Formula & Space group & Case & Functional & Remark & Result & experiment \\
\hline
As2Se3 & P-3m1 & +2.4% biaxial strain in the (0001) plane, other dimensions held & B1WC & - & calculated smallest direct gap 1.147 eV & unstrained As2Se3 (phase not stated): smallest direct gap = 2.2 eV (single crystal, optical absorption and photoconduction) \\
DyPtSb & F-43m & - & MS0 & - & net spin moment 1.64 μB per atom & - \\
LaRh2B2N & I4/mmm & - & PET-OMAD-S (machine-learned potential) & - & elastic stiffness constant C44 59.04 GPa; νH 0.337; longitudinal sound speed in the polycrystalline material 5.753 km s⁻¹; polycrystalline shear wave velocity 2.852 km s⁻¹; ΘD (elastic) 412.0 K & - \\
SrCa2CuN & P4/mmm & - & r²SCAN & - & bulk resistivity × MFP, c direction 20.15 10⁻¹⁶ Ω m² & - \\
Tl5P3S3 & Pmm2 & - & B1WC & doubtful: the run may have ended in a false, metastable or unconverged electronic or spin state & calculated band gap 0.31 eV & - \\
PtPd2Cd & P4/mmm & - & WC & - & average DOS within approximately ±0.2 eV of the Fermi level 0.852 states/eV per atom & - \\
PtSn3S8 & R-3m & - & GAM & - & average volume per atom 23.8 Å^3/atom & - \\
Na2Cu2ZrS4 & C2/m & - & PBEsol & - & average volume per atom 18.0 Å^3/atom & - \\
CdI2-type HfSe2 & - & - & rev-vdW-DF2 & doubtful: two programs disagree under rev-vdW-DF2 & lattice thermal conductivity κL along c at room temperature 2.465 W/(m·K) & - \\
Hg3Zn5S5Se3 & P3m1 & +2.4% biaxial strain in the (0001) plane, other dimensions held & r²SCAN & - & calculated band gap 0.24 eV & - \\
ordered InP0.6As0.4 & C2 & - & r²SCAN & without LO-TO splitting & ω_max(Γ) 329 1/cm & - \\
CuGa3P2Te2 & P-4m2 & on the lattice of CuGa3P2Se2 & SG4 & doubtful: the gap is so narrow that the bands may be crossed or inverted & calculated band gap 0.13 eV & - \\
TaTiSi2 & Pmn21 & - & PET-MAD-S 1.6 (machine-learned potential) & - & average volume per atom 14.8 Å^3/atom & - \\
CaLaFe2C2 & Imma & - & r²SCAN & - & average DOS within approximately ±0.4 eV of the Fermi level 0.833 states/eV per atom; max. Γ phonon freq. (computed cell) 595.4 1/cm; formation energy referenced to the P4/nmm phases of CaFeC and LaFeC 14.30 meV/atom & - \\
beta-Si3N4 & P63/m & -0.75% uniaxial strain along [11-20] & r2SCANh & - & calculated band gap 5.73 eV & unstrained Si3N4 (amorphous): band gap = 5.0 eV (stoichiometric) \\
ordered In0.5Al0.5N & P3m1 & -1% biaxial strain in the (11-20) plane & PBEsol & - & energy difference ΔE with respect to the unstrained lattice 2.564 meV/atom; half-trace of the in-plane stress tensor (compression negative) -3.123 GPa & - \\
monoclinic HfO2 & P21/c & at 2 GPa & PET-MAD-S 1.6 (machine-learned potential) & - & average volume per atom 11.5 Å^3/atom & HfO2 (P21/c) at ambient pressure: volume = 11.53 Å³/atom (diffraction) \\
Li2MgHfSe4 & P2/m & - & r²SCAN & - & frequency of the lowest Γ-point optical mode (negative values denote imaginary frequencies) 60.07 1/cm & - \\
ordered Mg0.2Zn0.8Se & I-4 & - & B3PW91 & - & calculated band gap 2.90 eV & - \\
CaC2N2Se2 & C2/c & +3.6% uniaxial strain along [010] & PBEsol & - & frequency of the lowest Γ-point optical mode (negative values denote imaginary frequencies) 33.28 1/cm & - \\
CdHfF6 & Fm-3m & at 16 GPa & r²SCAN & - & average volume per atom 16.3 Å^3/atom & - \\
ordered Hg0.75Zn0.25Se & I-42m & - & SevenNet-0 (machine-learned potential) & - & heat of formation -0.33 eV per atom & - \\
ordered In0.75Ga0.25P & R3m & - & PET-OMat-S (machine-learned potential) & - & average volume per atom 25.0 Å^3/atom & - \\
BiAs3S2Te4 & R3m & on the lattice of BiSb3S2Te4 & HISS & - & calculated band gap 0.71 eV & - \\